DFT results

Formula & Space group & Case & Theory & Theoretical lowest direct bandgap [eV] & experimental value \\
\hline
BiSO$_{3}$F & P2$_{1}$/m, #11 & (0 1 0) surface, t$_{film}$ = 14.2 Å & LDA & 2.688 & - \\
ZnWO$_{4}$ & P2$_{1}$/c, #14 & (0 1 0) surface, t$_{film}$ = 11.7 Å & HSE06 & 3.993 & - \\
Hg$_{2}$As$_{3}$Br & C2/c, #15 & (1 1 0) surface, t$_{film}$ = 12.1 Å & LDA & 1.099 & - \\
TiP$_{2}$O$_{6}$F$_{2}$ & P$\bar{3}$, #147 & freestanding sheet, 1 layer thick & HSEsol & 4.999 & - \\
Li$_{2}$H$_{6}$PtO$_{6}$ & P$\bar{3}$, #147 & freestanding sheet, 2 layers thick & HSE06+D3 & 4.834 & - \\
SrTe & P6$_{3}$/mmc, #194 & (10$\bar{1}$0) surface, t$_{film}$ = 11.9 Å & vdW-DF2 & 1.900 & bulk SrTe (Fm-3m): smallest direct gap = 3.6 eV (optical spectroscopy) \\
Na$_{4}$CdAs$_{2}$ & R$\bar{3}$m, #166 & (11$\bar{2}$0) surface, t$_{film}$ = 7.7 Å & HSE06 & 0.777 & - \\
Na$_{4}$AgCl$_{5}$ & R$\bar{3}$m, #166 & (11$\bar{2}$0) surface, t$_{film}$ = 5.9 Å & r2SCAN & 3.207 & - \\
CaPb$_{2}$O$_{2}$Cl$_{2}$ & C2/m, #12 & freestanding sheet, 2 layers thick & rVV10 & 2.554 & - \\
KAsF$_{6}$ & C2/m, #12 & (0 1 0) surface, t$_{film}$ = 3.8 Å & HSE06 & 8.629 & - \\
In$_{2}$PBi & I$\bar{4}$2d, #122 & (1 1 0) surface, t$_{film}$ = 4.5 Å & r2SCAN & 1.761 & - \\
Ga$_{3}$BN$_{3}$P & P3m1, #156 & (11$\bar{2}$0) surface, t$_{film}$ = 4.8 Å & WC & 1.215 & - \\